B3 AlSb
functional: WC
calculated band gap: 1.17 eV
experimental value: band gap = 1.58 eV (indirect)

AlBAs2 (space group R3m)
functional: DFT (LDA)
lattice constant a: 3.655 Å
lattice constant c: 18.50 Å
density: 4.369 g/cm³
mean distance to the nearest neighbour: 2.166 Å
shortest distance from As to its first shell of neighbours: 2.058 Å
longest distance from As to its first shell of neighbours: 2.450 Å

SmPd2Ga2 intermetallic (space group I4/mmm, tetragonal), -1.6% [100] uniaxial strain
functional: DFT-PBE
density of states within about 0.2 eV of the Fermi level: 1.969 states/eV per atom
spin polarisation near the Fermi level: 69.35 %
largest spin moment on one atom: 5.450 μB
energy relative to the unstrained cell: 0.459 meV/atom
uniaxial stress, positive in tension: -0.412 GPa

Zr2CoSn4 intermetallic (space group Cmcm, orthorhombic)
functional: DFT-PBE
largest spin moment on one atom: 0.720 μB

Cd4P2Se (space group P-6m2, hexagonal)
functional: DFT-r2SCAN
volume: 27.8 Å³ per atom

tetragonal PbO, +2.25% biaxial (001) strain at constant perpendicular cell length
functional: DFT (LDA)
lowest optical phonon at the zone centre (negative if imaginary): 82.83 cm⁻¹

LaSb5O12 (space group R-3m, rhombohedral), -2.4% biaxial strain parallel to (0001)
functional: revPBE
energy relative to the unstrained cell: 11.36 meV/atom
mean in-plane stress, positive in tension: -5.027 GPa

Hf3MoC2N2 (space group P4mm, tetragonal)
functional: MACE-MPA-0 (machine-learned potential)
bulk modulus: 282 GPa

strontium palladium zinc silicide (Sr2PdZnSi6) (space group Cm, monoclinic), 15 GPa
functional: PET-OMat-S (machine-learned potential)
volume: 16.6 Å³ per atom

SnSi4Ge5 (space group I-4m2, tetragonal), -1.5% biaxial strain parallel to (001)
functional: DFT-HSE06
remark: doubtful: the step to a band edge, which was taken from another method's bands, may not hold here
calculated smallest direct gap: 0.940 eV

Si2SnGe (space group P-4m2, tetragonal)
functional: MACE-MPA-0 (machine-learned potential)
volume: 24.5 Å³ per atom

Sr2CaTa3O9 (space group P4/mmm)
functional: MACE-MPA-0 (machine-learned potential)
formation energy: -2.98 eV per atom

GeSi2N4 (space group P21/m, monoclinic), -1% biaxial strain parallel to (001)
functional: GFN1-xTB (tight binding)
volume: 11.7 Å³ per atom

wurtzite InP (space group P63mc)
functional: DFT (LDA)
volume: 24.9 Å³ per atom
experimental value: InP (F-43m): volume = 25.41 Å³/atom (diffraction)

lithium yttrium telluride (LiYTe2) (space group R-3m, rhombohedral), cell parameters taken from LiSbTe2
functional: DFT-r2SCAN
calculated band gap: 1.13 eV

Janus SnSSe
functional: DFT-HSE06
calculated smallest direct gap: 2.061 eV